Q: What does PET-MAD-S 1.6 (machine-learned potential) give for Ta$_{2}$PtAl$_{3}$ (space group R$\bar{3}$m, #166) (remark: without LO-TO splitting)?
A: The highest Γ-point phonon frequency is 536 1/cm.

Task: estimate the PET-MAD-S 1.6 (machine-learned potential) result for ordered Na$_{0.5}$Li$_{0.5}$SnBr$_{3}$ (space group R3, #146) (fixed NaLiSn$_{2}$Cl$_{6}$ cell) (remark: without LO-TO splitting).
Answer: highest Γ-point phonon frequency 252 1/cm

Task: estimate the DFT-r2SCAN result for Cs$_{2}$GeCl$_{5}$Br (space group I4mm, #107) (+1.6% [110] uniaxial strain) (remark: without LO-TO splitting).
Answer: highest Γ-point phonon frequency 298 1/cm

Q: What does DFT-PBEsol give for SrPdP (space group P6$_{3}$/mmc, #194) (remark: without LO-TO splitting)?
A: The highest Γ-point phonon frequency is 316 1/cm.

Task: estimate the SevenNet-0 (machine-learned potential) result for SrSiNb2O8 (space group C2/m) (remark: without LO-TO splitting).
Answer: highest Γ-point phonon frequency 917 1/cm

Q: What does PET-OMat-S+D3(BJ) (machine-learned potential) give for N2S3O2 (space group C2/c) (at 4 GPa) (remark: without LO-TO splitting)?
A: The highest Γ-point phonon frequency is 1112 1/cm.

Q: What does r2SCAN+D3(BJ) give for Sr$_{2}$LaNbO$_{6}$ (space group I4/m, #87) (remark: without LO-TO splitting)?
A: The highest Γ-point phonon frequency is 789 1/cm.

Task: estimate the PET-MAD-S 1.6 (machine-learned potential) result for ordered In$_{0.4}$Ga$_{0.6}$P$_{0.4}$As$_{0.6}$ (space group Imm2, #44) (remark: without LO-TO splitting).
Answer: highest Γ-point phonon frequency 347 1/cm

Task: estimate the DFT-HSE06 result for PtAlSn (space group F-43m) (remark: without LO-TO splitting).
Answer: highest Γ-point phonon frequency 223 1/cm

Q: What does DFT-PBEsol give for Cd$_{2}$GaBiO$_{6}$ (space group R3, #146) (fixed Cd$_{2}$AlBiO$_{6}$ cell) (remark: without LO-TO splitting)?
A: The highest Γ-point phonon frequency is 657 1/cm.

Task: estimate the SevenNet-l3i5 (machine-learned potential) result for LaPdAg$_{2}$ (space group R3m, #160) (fixed LaPdCu$_{2}$ cell) (remark: without LO-TO splitting).
Answer: highest Γ-point phonon frequency 226 1/cm

Q: What does DFT-r2SCAN give for Mg2Cd2HgTe5 (space group R3m) (remark: without LO-TO splitting)?
A: The highest Γ-point phonon frequency is 272 1/cm.

Q: What does DFT-PBEsol give for ordered Mg$_{0.25}$Cd$_{0.25}$Zn$_{0.5}$ (space group Cmmm, #65) (remark: without LO-TO splitting)?
A: The highest Γ-point phonon frequency is 267 1/cm.

Task: estimate the MACE-MPA-0+D3(BJ) (machine-learned potential) result for Al$_{2}$Se$_{2}$S (space group Cm, #8) (remark: without LO-TO splitting).
Answer: highest Γ-point phonon frequency 441 1/cm

Q: What does DFT-PBEsol give for LiYPtSi (space group F$\bar{4}$3m, #216) (remark: without LO-TO splitting)?
A: The highest Γ-point phonon frequency is 354 1/cm.

Q: What does DFT-r2SCAN give for Ga$_{3}$AlBP$_{5}$ (space group R3m, #160) (-0.75% [11$\bar{2}$0] uniaxial strain) (remark: without LO-TO splitting)?
A: The highest Γ-point phonon frequency is 709 1/cm.

Q: What does DFT-PBEsol give for InGeTe$_{2}$ (space group R$\bar{3}$m, #166) ((0001) plane strained biaxially by +3%) (remark: without LO-TO splitting)?
A: The highest Γ-point phonon frequency is 139 1/cm.

Task: estimate the HSEsol result for HfPt$_{2}$Ag (space group I4/mmm, #139) (remark: without LO-TO splitting).
Answer: highest Γ-point phonon frequency 181 1/cm

Task: estimate the DFT-PBEsol result for BeHgZn2Te4 (space group I-4, tetragonal) (remark: without LO-TO splitting).
Answer: highest Γ-point phonon frequency 425 1/cm

Q: What does DFT (LDA) give for 3R-AgAlO$_{2}$ ((10$\bar{1}$0) plane strained biaxially by +2.4%) (remark: without LO-TO splitting)?
A: The highest Γ-point phonon frequency is 670 1/cm.
In experiments on unstrained AgAlO2 (3-layer polytype, R-3m), the highest zone-centre phonon is 711 cm⁻¹ (powder, Raman).

Task: estimate the DFT-PBEsol result for ordered Sn$_{0.25}$Si$_{0.75}$ (space group P$\bar{6}$m2, #187) (-0.5% [0001] uniaxial strain) (remark: without LO-TO splitting).
Answer: highest Γ-point phonon frequency 466 1/cm

Task: estimate the DFT-r2SCAN result for ordered SnS$_{0.2}$Se$_{0.4}$Te$_{0.4}$ (space group R3m, #160) (remark: without LO-TO splitting).
Answer: highest Γ-point phonon frequency 197 1/cm

Q: What does DFT-r2SCAN give for YGaCO (space group R$\bar{3}$m, #166) (fixed ScGaCO cell) (remark: without LO-TO splitting)?
A: The highest Γ-point phonon frequency is 774 1/cm.

Q: What does DFT-PBEsol give for Sr$_{2}$Sb$_{2}$O$_{2}$S$_{3}$ (space group C2/m, #12) (remark: without LO-TO splitting)?
A: The highest Γ-point phonon frequency is 622 1/cm.

Q: What does DFT-HSE06 give for V2Pt3Zn (space group P4/mmm) (remark: without LO-TO splitting)?
A: The highest Γ-point phonon frequency is 313 1/cm.

Q: What does DFT-PBEsol give for TaHfSi2P2 (space group P4mm) (remark: without LO-TO splitting)?
A: The highest Γ-point phonon frequency is 437 1/cm.

Q: What does PET-OMAD-S (machine-learned potential) give for ordered Cd$_{0.2}$Hg$_{0.2}$Zn$_{0.6}$Te (space group Imm2, #44) (remark: without LO-TO splitting)?
A: The highest Γ-point phonon frequency is 191 1/cm.

Q: What does DFT-r2SCAN give for LaAl2Si2 (space group P-3m1) (remark: without LO-TO splitting)?
A: The highest Γ-point phonon frequency is 369 1/cm.

Q: What does DFT-r2SCAN give for BeMg3Te3S (space group Cm) (remark: without LO-TO splitting)?
A: The highest Γ-point phonon frequency is 469 1/cm.

Task: estimate the DFT-PBEsol result for MgMoRh2 (space group P4/mmm) (remark: without LO-TO splitting).
Answer: highest Γ-point phonon frequency 294 1/cm

Task: estimate the PET-OMat-S+D3(BJ) (machine-learned potential) result for NbTe2Br2 (space group P-1) (+1.5% biaxial strain in the (001) plane) (remark: without LO-TO splitting).
Answer: highest Γ-point phonon frequency 253 1/cm

Task: estimate the HISS result for Pb$_{4}$MgS$_{5}$ (space group R$\bar{3}$m, #166) (under 0.5 GPa pressure) (remark: without LO-TO splitting).
Answer: highest Γ-point phonon frequency 299 1/cm